Computed values

crystal & space group & system & functional & remark & result & experimental value \\
\hline
Bi3SbTe6 & #6 & two-dimensional (2D) nanosheet, 2L & HSE06@PBE & doubtful & electron affinity 4.19 eV & - \\
LaBiAl2O6 & P4/mmm & - & TPSS & - & harmonic mean of the directional hole effective masses 1.148 m_e & - \\
hcp Lu & - & (0001) surface plane, film 16.4 angstroms in thickness & WC & doubtful: it includes the strain energy of another functional's geometry & specific surface energy 1.28 J/m^2 & - \\
HfSSe & #156 & neutral Hf vacancy (site 1 of 4), 36-atom host supercell & PBE+D3(BJ) & - & average outward displacement of the defect's nearest neighbors -0.242 Å; greatest distance moved by any host atom 0.949 Å & - \\
Mo3W3B2P2 & #38 & - & TPSS & doubtful: it includes the strain energy of another functional's geometry & formation energy from the elements -0.25 eV per atom & - \\
InSe & #160 & two-dimensional (2D) nanosheet, number of layers: 1 & HSE06@PBE & - & calculated energy gap 2.38 eV & InSe (R3m): optical gap 2.84 eV (nanostructure, 1 layer, 300 K, Photoluminescence) \\
Hf2CN & #166 & - & revTPSS & - & N(E) within ~0.4 eV of EF 0.217 states/eV per atom & - \\
RuFe & #123 & - & GGA-PBE & - & bulk modulus B 292 GPa & - \\
ZnK4PAs & #160 & neutral Zn vacancy, supercell size: 28 atoms, reference: pure elements & r²SCAN & - & defect formation enthalpy ΔHf 1.93 eV & - \\
InSbSeTe2 & #160 & two-dimensional (2D) nanosheet, 2L & GGA-PBEsol & doubtful & IP 4.52 eV & - \\
NbTaY2O8 & #5 & neutral Y vacancy (site 2 of 2), supercell size: 24 atoms, reference: pure elements & TPSS & doubtful: it includes the strain energy of another functional's geometry & defect formation enthalpy ΔHf 14.86 eV & - \\
NbTaAl2O8 & #8 & neutral O vacancy (site 4 of 8), supercell size: 36 atoms, reference: pure elements & r²SCAN & - & defect formation enthalpy ΔHf 6.55 eV & - \\
MoCrCN & #156 & (11-20) surface plane, film 7.0 angstroms in thickness & MACE-MPA-0 (machine-learned potential) & - & specific surface energy 2.18 J/m^2 & - \\
PtSnZr2S8 & #12 & - & PBE+D3(BJ) & doubtful & electron effective mass 0.55 m_e & - \\
Zn2HgSeTe2 & #8 & Al-for-Hg substitution, ε_biaxial = +4.5%, strain plane (10-10) in the ordered-cell basis, doping level 1/4 & GGA-PBEsol & - & substitution energy E_sub -0.31 eV & - \\
In2SbAs & #115 & Mg-for-In substitution, site fraction 1/16 & LDA & doubtful: the cell isn't fully relaxed & substitution energy E_sub -0.10 eV & - \\